At the MS2 level, Nb5CN4 (space group P-6m2, #187) (at 12 GPa) shows a density of states within about 0.2 eV of the Fermi energy of 0.271 states/eV per atom. In experiments on NiAl (Pm-3m), the shear modulus is 71.5 GPa (polycrystal, 295 K), the Young's modulus is 188 GPa (polycrystal, 298 K), the C11 is 211.5 GPa (B2) and the C12 is 143 GPa (B2, single crystal, 298 K). According to DFT (PBE), B2 NiAl (space group Pm-3m, #221) has a density of states within about 0.2 eV of the Fermi energy of 0.425 states/eV per atom, an average band velocity magnitude at E_F of 7.260 10⁵ m/s, a Hill shear modulus of 71.82 GPa, a Hill Young's modulus E_H of 187.3 GPa, a C11 of 204.8 GPa and a C12 of 136.5 GPa. At the DFT (PBE) level, Co2HfPt2 (space group I4/mmm, #139) shows a density of states within about 0.2 eV of the Fermi energy of 0.816 states/eV per atom, a spin polarization near E_F of -46.95 % and a maximum local spin moment of 1.641 Bohr magnetons. At the DFT (PBE) level, Ca2CuGe (space group Amm2, #38) (in the unit cell of Ca2AgGe) shows a density of states within about 0.2 eV of the Fermi energy of 0.622 states/eV per atom and an average band velocity magnitude at E_F of 3.702 10⁵ m/s. According to DFT (r2SCAN), PbCaNb2O6 (space group P4/mmm, #123) has a density of states within about 0.2 eV of the Fermi energy of 0.324 states/eV per atom. At the SCAN level, B2 AuY (space group Pm-3m, #221) shows a density of states within about 0.2 eV of the Fermi energy of 0.503 states/eV per atom and an average band velocity magnitude at E_F of 7.309 10⁵ m/s. At the LDA+U level, YAu2 (space group P6/mmm, #191) (at 3 GPa) shows a density of states within about 0.2 eV of the Fermi energy of 0.675 states/eV per atom. At the SCAN level, LiOs2AgO6 (space group R32) shows a density of states within about 0.2 eV of the Fermi energy of 0.578 states/eV per atom.